rhombohedral BN by GLLB-SC -> calculated minimum direct energy gap 7.697 eV; vs experimental value: BN (hexagonal (layered), P63/mmc): smallest direct gap = 6.42 eV (film, 300 K, photocurrent excitation spectroscopy)